r²SCAN run on tetragonal Ruddlesden-Popper Sr3Hf2O7 in I4/mmm, +0.8% biaxial strain in the (001) plane finished: directionally averaged hole effective mass (harmonic mean) = 1.462 m_0, energy relative to the unstrained structure = 1.881 meV per atom, mean in-plane stress (negative in compression) = 2.515 GPa
WC run on CaAs₂O₆ in P3̄1m (remark: doubtful) finished: directionally averaged hole effective mass (harmonic mean) = 3.393 m_0
PBE run on GaAlP₂ in R3m finished: directionally averaged hole effective mass (harmonic mean) = 0.296 m_0
r2SCAN+D3(BJ) run on MgZn₇O₈ in Pm, ε_[010] = -0.8%, uniaxial finished: directionally averaged hole effective mass (harmonic mean) = 0.659 m_0
PBE run on 2H-AlCuO2 in P63/mmc, at 3 GPa (remark: doubtful) finished: directionally averaged hole effective mass (harmonic mean) = 5.237 m_0; vs experiment: AlCuO2 (delafossite 3R, R-3m) at ambient pressure: hole mass = 0.9 m_e (single crystal, in the basal plane, 300 K, ARPES)
PBE run on Sr₂CdTeO₆ in C2/m (remark: doubtful) finished: directionally averaged hole effective mass (harmonic mean) = 2.557 m_0
vdW-DF-C09 run on Pb₃AsPO₈ in R3m, under 4 GPa pressure (remark: doubtful) finished: directionally averaged hole effective mass (harmonic mean) = 1.566 m_0
mBJ run on tetragonal perovskite PbTiO₃, +1.6% biaxial strain parallel to (110), zero out-of-plane strain finished: directionally averaged hole effective mass (harmonic mean) = 0.621 m_0
PBE run on HfTiO₄ in P2₁, ε_[100] = +0.5%, uniaxial (remark: doubtful) finished: directionally averaged hole effective mass (harmonic mean) = 2.951 m_0
GFN1-xTB (tight binding) run on PbSi₂N₄ in Cc (remark: doubtful) finished: directionally averaged hole effective mass (harmonic mean) = 3.273 m_0
LDA run on Ga₄AlP₂As₃ in R3m finished: directionally averaged hole effective mass (harmonic mean) = 0.160 m_0
WC+SOC run on MoS2, sheet, +2.4% biaxial strain in its plane finished: directionally averaged hole effective mass (harmonic mean) = 1.751 m_0
PBEsol+D3(BJ) run on SrH₂ in Pnma, at the lattice parameters of BaH₂ (remark: doubtful) finished: directionally averaged hole effective mass (harmonic mean) = 2.443 m_0
WC run on Na2CO3 in P63/mmc, +4.5% biaxial strain in the (0001) plane (remark: doubtful) finished: directionally averaged hole effective mass (harmonic mean) = 2.401 m_0
PBE run on MgCdZn₂O₄ in Amm2 finished: directionally averaged hole effective mass (harmonic mean) = 0.511 m_0, modulus of rigidity (Hill average) = 29.17 GPa, VRH Young's modulus = 80.03 GPa, VRH Poisson's ratio = 0.372, polycrystalline longitudinal sound velocity = 5.399 km/s
r²SCAN run on Hf4CoIr3Sb4 in P-43m, +3% uniaxial strain along [111] finished: directionally averaged hole effective mass (harmonic mean) = 0.308 m_0, energy relative to the unstrained structure = 11.30 meV per atom, axial stress under uniaxial loading (tensile positive) = 5.928 GPa
WC run on elpasolite Rb₂KInF₆ (remark: doubtful) finished: directionally averaged hole effective mass (harmonic mean) = 5.334 m_0
PBE run on chalcopyrite ZnGeP₂ finished: directionally averaged hole effective mass (harmonic mean) = 0.176 m_0; vs experiment: hole mass = 0.5 m_e (260 to 430 K, transport)
WC run on Ga₃AlP₄ in P3m1, ε_[0001] = -1%, uniaxial finished: directionally averaged hole effective mass (harmonic mean) = 0.294 m_0
LDA run on BiIn3O6 in R3, +2% biaxial strain in the (0001) plane finished: directionally averaged hole effective mass (harmonic mean) = 2.297 m_0, energy relative to the unstrained structure = 9.139 meV per atom, mean in-plane stress (negative in compression) = 5.504 GPa
PBE run on In4GaAl2P7 in R3m, +1.5% uniaxial strain along [11-20] finished: directionally averaged hole effective mass (harmonic mean) = 0.193 m_0, energy relative to the unstrained structure = 1.567 meV per atom, axial stress under uniaxial loading (tensile positive) = 1.410 GPa
rSCAN run on AlGa₄PAs₄ in Cm finished: directionally averaged hole effective mass (harmonic mean) = 0.151 m_0
PBEsol run on GaAl4As5 in R3m finished: directionally averaged hole effective mass (harmonic mean) = 0.195 m_0, modulus of rigidity (Hill average) = 40.21 GPa, VRH Young's modulus = 101.6 GPa, VRH Poisson's ratio = 0.264, Vickers hardness predicted by an empirical model = 6.071 GPa
GLLB-SC run on SiPCl in P1, ε_[001] = +1.6%, uniaxial finished: directionally averaged hole effective mass (harmonic mean) = 0.525 m_0